DFT results

When the (100) surface plane of GaAg<sub>11</sub>GdAs<sub>3</sub>Se<sub>16</sub> in Cm, #8 is calculated with DFT (r2SCAN) (remark: may be polar), the surface energy is 0.25 J/m2.
When LiTa3Os4 in R-3m is calculated with DFT (r2SCAN), the calculated band gap is 0.00 eV.
When Ca<sub>3</sub>BaLi<sub>6</sub>P<sub>2</sub>N<sub>8</sub> in P2<sub>1</sub>/c, #14 is calculated with hybrid DFT (HSE06), the calculated least direct gap is 2.72 eV and the calculated band gap with spin-orbit coupling is 2.52 eV.
When Au<sub>7</sub>Nb in Fm-3m, #225 is calculated with DFT (r2SCAN), the shear modulus is 21 GPa and the Young's modulus is 61 GPa.
As measured, CdGeAs2 (I-42d) has a bulk modulus of 69.7 GPa. When chalcopyrite CdGeAs2 in I-42d is calculated with DFT (r2SCAN), the bulk modulus is 61 GPa.
When the (010) surface plane of GaSr<sub>3</sub>O in Imma, #74 is calculated with DFT (r2SCAN), the surface energy is 0.61 J/m2.
When the (11-20) surface plane of Al<sub>7</sub>GaAg<sub>4</sub>Na<sub>4</sub>O<sub>16</sub> in P3m1, #156 is calculated with DFT (r2SCAN), the surface energy is 1.24 J/m2.
When Sb<sub>3</sub>Te<sub>2</sub>S in P-3m1, #164 is calculated with r2SCAN+rVV10, the formation energy is -0.15 eV/atom.
When the (103) surface plane of Cd<sub>2</sub>GeTe<sub>4</sub> in I-4, #82 is calculated with DFT (r2SCAN), the surface energy is 0.37 J/m2.
We ran DFT (r2SCAN) on K2SrTa2O7 in I4/mmm and found that its bulk modulus is 111 GPa.
When a Ta atom occupying a Ti lattice site in TiCdBaTe<sub>4</sub> in Ama2, #40 is calculated with the study of a defect in HSE06 (with r2SCAN+rVV10's lattice and size correction), the Ta's donor level below the conduction-band bottom, by HSE06 is 0.76 eV and the defect's deepest level by HSE06, from the nearer band edge is 0.76 eV.
We ran r2SCAN+rVV10 on NiBa<sub>4</sub>Se<sub>3</sub> in I4/mmm, #139 and found that its bulk modulus is 37 GPa.
When Ni<sub>23</sub>Y<sub>6</sub> in P3m1, #156 is calculated with DFT (r2SCAN) (remark: the magnetic order is undecided), the largest atomic moment is 0.49 μB, the magnetisation is 0.19 T, the size of the spin polarisation at Fermi level is 46 % and the lead of parallel spins over the best other order is 1 meV per magnetic atom.
We ran hybrid DFT (HSE06) on GaCo<sub>2</sub>Ta<sub>2</sub>Sb in I-42d, #122 and found that its calculated band gap is 1.44 eV.
When ZrY<sub>6</sub>Te<sub>8</sub> in P-1, #2 is calculated with DFT (r2SCAN) (remark: the magnetic order is undecided), the net magnetic moment is 0.05 μB/atom.
When AlSc<sub>3</sub>C<sub>3</sub> in Pnma, #62 is calculated with DFT (r2SCAN), the shear modulus is 98 GPa and the Young's modulus is 241 GPa.
We ran DFT (r2SCAN) on Ga<sub>7</sub>Hf<sub>10</sub> in P-31m, #162 and found that its net magnetic moment is 0.00 μB/atom.
When HgPd<sub>5</sub> in Cm, #8 is calculated with DFT (LDA), the density is 13.64 g/cm³, the energy above competing phases is 17 meV/atom and the states at Fermi level is 1.46 per eV per atom.
When the (100) surface of Zr2Se in Pnnm is calculated with DFT (r2SCAN), the adsorption energy of H by r2SCAN is -1.43 eV.
We ran r2SCAN+U+rVV10 on the (100) surface plane of Ni(NO<sub>3</sub>)<sub>2</sub>·2H<sub>2</sub>O in P2<sub>1</sub>/c, #14 and found that its surface energy is 0.27 J/m2.
When Sr2ZnS3 in Pnma is calculated with hybrid DFT (HSE06), the volume is 23.7 Å³/atom.
When P on S's site in Mg2HgZn2S5 in C2 is calculated with the study of a defect (r2SCAN+rVV10, against HSE06's band edges, with one trapped carrier's self-interaction removed), the defect's formation energy in mid-gap, under the growth that favours it is 2.00 eV.
When Mg9MnO10 in Cmmm is calculated with r2SCAN+U, the largest atomic moment is 4.14 μB, the magnetisation is 0.00 T and the lead of parallel spins over the best other order is -55 meV per magnetic atom.
We ran r2SCAN+rVV10 on Na<sub>6</sub>SeS<sub>5</sub> in P31m, #157 and found that its calculated band gap is 0.93 eV.
We ran r2SCAN+rVV10 on InSc<sub>2</sub>O in Cmcm, #63 and found that its density is 5.29 g/cm³, its energy above competing phases is 29 meV/atom, its cohesive energy is 5.40 eV/atom and its states at Fermi level is 0.41 per eV per atom.
When the (10-10) surface plane of ZnCd<sub>2</sub> in P-3m1, #164 is calculated with r2SCAN+rVV10, the surface energy is 0.67 J/m2.
We ran r2SCAN+rVV10 on Ag3Al5S9 in C2 and found that its formation energy is -0.95 eV/atom.
We ran DFT (r2SCAN) on a dilute Cu solute in HfTi2TaNbC5 in Cm and found that its heat of solution of Cu is 2.88 eV, its heat of solution of Cu at saturation is 2.88 eV, its change of volume by one atom of Cu is 8.6 Å³ and its excess of the heat at saturation over that from the element is 0.00 eV.
Experimentally, Sm2O3 (C2/m) has a volume of 14.97 Å³/atom (diffraction). When samarium(III) oxide in C2/m, #12 is calculated with r2SCANh, the volume is 14.9 Å³/atom.
When CuDyBaSe<sub>3</sub> in Cmcm, #63 is calculated with hybrid DFT (HSE06) (remark: 4f levels left out), the calculated band gap is 1.73 eV.
When MoMn<sub>2</sub>N<sub>3</sub> in P6<sub>3</sub>/mmc, #194 is calculated with hybrid DFT (HSE06), the calculated band gap is 0.00 eV.
When Ti4Ta7WRe3Al in Fm-3m is calculated with DFT-PBEsol, the volume is 16.2 Å³/atom.